Calculated properties

Nb3AsP2 (Imm2) by PET-OMat-S (machine-learned potential) -> enthalpy of formation -0.87 eV/atom
Ti₂InC MAX phase, +0.75% [112̄0] uniaxial strain by GGA-PBEsol -> unit cell dimension c 14.01 Å, density 6.267 g/cm^3, average nearest-neighbor distance 2.328 Å, shortest Ti–neighbor distance in the first coordination shell 2.105 Å, maximum distance from Ti to its first-shell neighbors 2.114 Å, ⟨ε⊥⟩ -0.143 % [experiment: unstrained Ti2InC (MAX phase, P63/mmc): a = 3.13, c = 14.06 Å; unstrained Ti2InC (P63/mmc): density 6.2 g/cm³ (theoretical density from lattice parameters)]
ScGe₂SbTe₅ (P3m1) by r²SCAN -> calculated smallest valence-to-conduction band gap at the same k-point 0.355 eV
ordered Mg₀.₅Cd₀.₂₅Zn₀.₂₅O (Pm), (001) biaxial strain, ε∥ = +2%, ε⊥ = 0 by GGA-PBEsol (remark: doubtful) -> static εr 8.7
LiAlZr₂O₆ (P4/mmm) by GGA-PBEsol -> enthalpy of formation -2.50 eV/atom
B₃N₂P (C2/m) by r2SCAN+rVV10 (remark: doubtful: it includes the strain energy of another functional's geometry) -> enthalpy of formation -0.63 eV/atom
Ca₂MnB₂O₆ (P2₁/c) by r²SCAN -> highest spin magnetic moment among all atomic sites 4.540 Bohr magnetons
ordered Hg₀.₅Zn₀.₅S₀.₅Te₀.₅ (R3m) by Stillinger-Weber (force field) -> bulk modulus K 65 GPa
PbAl₂ZrO₆ (R32) by GGA-PBE -> calculated smallest valence-to-conduction band gap at the same k-point 2.850 eV
ordered Hf₀.₂₅Zr₀.₂₅Ti₀.₅O₂ (Cm), -3% [010] uniaxial strain by GGA-PBEsol -> wavenumber of the lowest-lying optical phonon at the Brillouin zone centre (negative if imaginary) 96.65 1/cm, orientationally averaged electronic relative permittivity εr,∞ 4.897, long-wavelength index of refraction (isotropic average) 2.213
ordered W₀.₅Mo₀.₅O₃ (Cmm2), pressurized to 9 GPa by GGA-PBE -> lattice parameter a 10.62 Å, b 10.65 Å, unit cell dimension c 3.850 Å, density 5.732 g/cm^3, average nearest-neighbor distance 1.779 Å, shortest Mo–neighbor distance in the first coordination shell 1.733 Å
In₂GaAl₃N₆ (P3m1), pressurized to 2.5 GPa by GGA-PBE -> CBM effective mass 0.18 mₑ
ordered Hg₀.₁₂₅Cd₀.₈₇₅S₀.₇₅Se₀.₂₅ (Cm) by LDA -> calculated smallest valence-to-conduction band gap at the same k-point 0.479 eV
body-centered cubic Ti by r²SCAN -> mean atomic volume 17.2 Å3/atom [experiment: volume 17.68 Å³/atom (298 K, diffraction)]
CoNiGeSi (Pmn21), -1.2% biaxial strain in the (001) plane by GGA-PBE -> mean density of states in a window of roughly ±0.2 eV centred on EF 0.395 states/eV per atom, ΔE vs. the undeformed cell 3.266 meV/atom, average in-plane stress (σxx + σyy)/2 (tensile > 0) -3.368 GPa
Ba3Au2 (R-3) by CHGNet 0.3.0 (machine-learned potential) -> mean atomic volume 39.4 Å3/atom
cubic perovskite PbZrO₃ by mBJ -> CBM effective mass 0.35 mₑ
GeSb₂S₂Te₂ (R3m), +1% isotropic strain within the (0001) plane by rev-vdW-DF2 -> εzz (z normal to the (0001) plane) -1.082 %
TiWN (Cm) by LDA -> enthalpy of formation -1.17 eV/atom
InAl2As3 (P3m1) by r²SCAN -> mean atomic volume 24.6 Å3/atom
HfRuCoNi (F-43m) by PBE+rVV10L -> enthalpy of formation -0.15 eV/atom
Co₂PCl (R3m) by rev-vdW-DF2 -> density 4.624 g/cm^3, average nearest-neighbor distance 2.203 Å, lattice parameter a 3.422 Å, unit cell dimension c 19.58 Å, average distance from the Co site to the atoms in its nearest-neighbour shell 2.227 Å
Ta2WC3 (C2/m), -1.2% uniaxial strain along [010] by PET-OMAD-S (machine-learned potential) -> mean atomic volume 10.7 Å3/atom
InGaNSb (P3m1), +1% biaxial strain in the (0001) plane by GGA-PBE (remark: doubtful) -> average Fermi velocity 4.095 10⁵ m/s
CaFeH₃ (Pm3̄m) by GGA-PBE -> magnetic moment per atom 0.21 Bohr magnetons per atom
TiAlO₃ (R3c) by GGA-PBE -> mean density of states in a window of roughly ±0.2 eV centred on EF 0.484 states/eV per atom, spin polarization near the Fermi level 99.96 %, highest spin magnetic moment among all atomic sites 0.883 Bohr magnetons
K₃SbS₄ (I4̄3m) by LDA -> calculated smallest valence-to-conduction band gap at the same k-point 2.167 eV
hexagonal GeO₂ by GGA-PBE -> calculated energy gap 3.45 eV [experiment: band gap 6.6 eV (hexagonal, quartz type)]
ordered Sn₀.₅Ge₀.₅O₂ (C2/m), fixed SnSiO₄ cell by GGA-PBEsol -> average nearest-neighbor distance 1.775 Å, mean distance d_avg of the 4 nearest atoms from the Ge site 1.736 Å
ordered MgS₀.₅Te₀.₅ (P3m1), (112̄0) biaxial strain, ε∥ = +2.4%, ε⊥ = 0 by PET-OMAD-S (machine-learned potential) -> ΔE vs. the undeformed cell 8.917 meV/atom, average in-plane stress (σxx + σyy)/2 (tensile > 0) 2.071 GPa
cubic perovskite RbMnF₃ by CHGNet 0.3.0 (machine-learned potential) -> mean atomic volume 15.9 Å3/atom
Ag₂NiSn (F4̄3m), ε = -1.5% along [001], all other strain components zero by PET-MAD-S 1.6 (machine-learned potential) -> ΔE vs. the undeformed cell 1.359 meV/atom, uniaxial stress σ (positive in tension) -1.801 GPa